Formula & Space group & System & Theory & Remark & Average volume per atom [Å³/atom] & lab value \\
\hline
sulphur & Cmcm & at 4 GPa & r2SCAN+D3(BJ) & - & 20 & S (Fddd) at ambient pressure: volume = 25.52 Å³/atom (diffraction) \\
Ga3InAsSb3 & Cm & - & r2SCAN & - & 23 & - \\
Fe2RuIrSr2Si4 & C222 & - & r2SCAN+rVV10 & - & 17 & - \\
Sc2SbSe & R-3m & - & HSE06 & - & 23 & - \\
CdHg2In3Sb3O3 & Cm & - & PBEsol & - & 30 & - \\
V3W2 & Fmmm & - & r2SCAN+SOC & - & 14 & - \\
Sr2Au2NiO2Se2 & I4/mmm & - & r2SCAN & doubtful & 18 & - \\
Al3CuNiIr & P4mm & - & SevenNet-l3i5 (machine-learned potential) & - & 13 & - \\
TiRu7 & Cmm2 & - & r2SCAN & - & 14 & - \\
AlGa2N3 & C2221 & - & PET-OMat-S (machine-learned potential) & - & 11 & - \\
AlWCN & P3m1 & - & r2SCAN & - & 12 & - \\
Zn2CdMg3Se6 & P3m1 & - & r2SCAN & - & 26 & - \\
Ag4SSe & P4mm & - & r2SCAN & - & 24 & - \\
ordered Sn0.375Ge0.625 & P-4m2 & +1.5% biaxial strain in the (110) plane & r2SCAN & - & 28 & - \\
CuAgGeS2Te & Cm & -1.5% biaxial strain in the (010) plane & PBEsol & - & 22 & - \\
lithium metastannate & Cmmm & - & PBEsol & - & 10 & - \\
V4Mo & R-3m & at 4 GPa & r2SCAN & - & 13 & - \\
NaH2SI & Pmma & - & HSE06 & - & 25 & - \\
PtCoSi4 & P4/mmm & at 6 GPa & LAK & - & 14 & - \\
MgScAuCu & F-43m & - & PBEsol & - & 17 & - \\
Al2GaNiAg2Ti3 & Amm2 & - & r2SCAN+rVV10 & - & 15 & - \\
Y2TeSe3 & P-4m2 & - & optPBE-vdW & - & 25 & - \\
alpha-bismuth triselenide & - & -3% uniaxial strain along [0001] & LDA & - & 27 & unstrained Bi2Se3 (R-3m): volume = 28.38 Å³/atom (diffraction) \\
AgZn3 & Cmmm & - & PET-OMat-S (machine-learned potential) & - & 16 & - \\